Computed values

Within SevenNet-0 (machine-learned potential), monoclinic ordered Si0.75Ge0.25O2 (No. 5) is found to have a volume of 15.4 Å³/atom.
tetragonal LaZnSbO (No. 129) was studied in DFT-PBE, where its volume equals 21.7 Å³/atom.
Within SevenNet-l3i5 (machine-learned potential), tetragonal lithium copper gallium selenide LiCuGa2Se4 (No. 82) is found to have a volume of 23.2 Å³/atom.
orthorhombic Fe-Co-Pt-Ni compound FeCoPtNi (No. 47) ((001) biaxial strain, ε = -1%) was studied in DFT-PBE, where its volume equals 12.3 Å³/atom.
monoclinic Sn2HfGeSi2N8 (No. 6) ((001) biaxial strain, ε = +1.6%) was studied in DFT (LDA), where its volume equals 13.6 Å³/atom.
Within PET-MAD-S 1.6+D3(BJ) (machine-learned potential), monoclinic ordered SnSe1.25S0.75 (No. 8) (ordering with Cm symmetry, 58% of pairs unlike) is found to have a volume of 24.9 Å³/atom.
bcc In was studied in DFT (LDA), where its volume equals 25.1 Å³/atom. When In (I4/mmm) is measured, the volume is 26.14 Å³/atom (diffraction).
tetragonal Mn-Fe-Pt compound MnFePt6 (No. 139) was studied in MACE-MPA-0 (machine-learned potential), where its volume equals 15.1 Å³/atom.